DFT results

Formula, Symmetry, System, Theory, Remark, Result, measured
B2AsSb, R3m, -, PET-OMAD-S (machine-learned potential), -, elastic constant C44 74.14 GPa; Poisson's ratio (Hill average) 0.206; Vickers hardness (empirical estimate) 12.55 GPa; longitudinal speed of sound in a polycrystal 6.237 km/s; transverse speed of sound in a polycrystal 3.795 km/s; elastic Debye temperature 498.5 K, -
InGdSe2, R-3m, -, r²SCAN, -, formation energy -1.5 eV/atom, -
Mo2Ga2C, P63/mmc, -1.6% uniaxial strain along [0001], PBEsol+DMFT, -, calculated band gap 0.0 eV, "unstrained Mo2Ga2C (P63/mmc): band gap = 0 eV (metallic, no gap)"
Al2Cu2NiPtTi2, P-4m2, -, r²SCAN, -, volume 14 Å³/atom, -
CuAuK2Se2, C2/m, -1.5% biaxial strain in the (010) plane, GGA-PBEsol, -, volume 30 Å³/atom, -
TiNiCu4Al2, Pmmm, -, EAM (force field), -, lowest optical phonon at the zone centre (negative if imaginary) 96.88 cm⁻¹, -
GaIr3La2Si4, P-4m2, at 6 GPa, v2-sregTM, -, density of states within about 0.2 eV of the Fermi level 0.627 states/eV per atom, -
InAl3As3P, Amm2, -, SevenNet-l3i5 (machine-learned potential), -, volume 24 Å³/atom, -
AlSnMg6, P4/mmm, +1.5% biaxial strain in the (100) plane, LDA (VWN), -, density of states within about 0.2 eV of the Fermi level 0.426 states/eV per atom, -
Bi2Fr9Sb, Immm, -, GGA-PBEsol, -, volume 51 Å³/atom, -
Ru5Ti2, R-3m, -, GAM, -, calculated band gap 0.0 eV, -
Al2STe2, Imm2, -, HSE, -, volume 30 Å³/atom, -
indium antimonide (InSb), Cmcm, +3% shear strain between [010] and [100], GGA-PBEsol, -, density of states within about 0.4 eV of the Fermi level 0.385 states/eV per atom; shear stress 0.860 GPa, -
cubic potassium niobate, -, +0.5% uniaxial strain along [001], DFT-LDA, -, volume 12 Å³/atom, unstrained KNbO3 (P4mm): volume = 12.98 Å³/atom (diffraction)
Al5Co2Ta, I4/mmm, -, HSE, -, bulk modulus 162 GPa, -
SrLi2Hg2P2, R-3m, -, r²SCAN, -, formation energy -0.5 eV/atom, -
Hf5N4, I4/m, -3.6% biaxial strain in the (110) plane, mBEEF, "doubtful: the k-mesh, or the interpolation on it, may be too coarse", density of states within about 0.2 eV of the Fermi level 0.420 states/eV per atom, -
CuLa3, Cmcm, -, BEEF-vdW, doubtful: it includes the strain energy of another functional's geometry, formation energy -0.1 eV/atom, -
Ag5Y, C2/m, on the lattice of ScAg5, GGA-PBEsol, -, bulk modulus 137 GPa, -
Mn2FeZn3, P4/mmm, -, GGA-PBEsol, not the ground state, volume 13 Å³/atom, -
GaW2C, R-3m, -, HSE12s, -, density of states within about 0.2 eV of the Fermi level 0.647 states/eV per atom; mean Fermi velocity 4.472 10⁵ m/s, -
TiCaP2O8, C2/m, -, sX-LDA, -, calculated smallest direct gap 4.179 eV, -
C14H16Cl2N2O6, P-1, at 0.5 GPa, evGW@r2SCAN, -, calculated smallest direct gap 4.720 eV, -
Ru3FeSc2C2P2, Cm, -, r²SCAN, -, lattice constant a 10.97 Å; lattice constant b 3.568 Å; lattice constant c 6.766 Å; density 6.709 g/cm³; mean distance to the nearest neighbour 2.036 Å; β of the conventional cell 90.66 °, -